DFT results

With rSCAN, we obtain for Ba₃SiO in Pm-3m, cubic a volume per atom of 31.2 Å3/atom.
With PBEsol, we obtain for Ti₇Te in Fm-3m, cubic a volume per atom of 16.8 Å3/atom.
Calculations on InSeBr in P21/m with rev-vdW-DF2 yield a volume per atom of 28.4 Å3/atom.
Calculations on InBP₂ in P3m1, trigonal (+0.75% (0001) biaxial strain) with r2SCAN yield a volume per atom of 18.4 Å3/atom.
Calculations on U₂AsN₂ in P-3m1, trigonal with PBEsol yield a volume per atom of 16.4 Å3/atom.
Calculations on TaO₂ in I4₁/a, tetragonal with r2SCAN yield a volume per atom of 11.7 Å3/atom. When it is measured, the volume is 11.31 Å³/atom (diffraction).
With PBEsol, we obtain for LuAuO₂ in R-3m, rhombohedral a volume per atom of 15.4 Å3/atom.
Calculations on Cu3Au-type Ni₃Sn with PBEsol yield a volume per atom of 12.4 Å3/atom. Measurements on it find a volume of 13.03 Å³/atom (diffraction).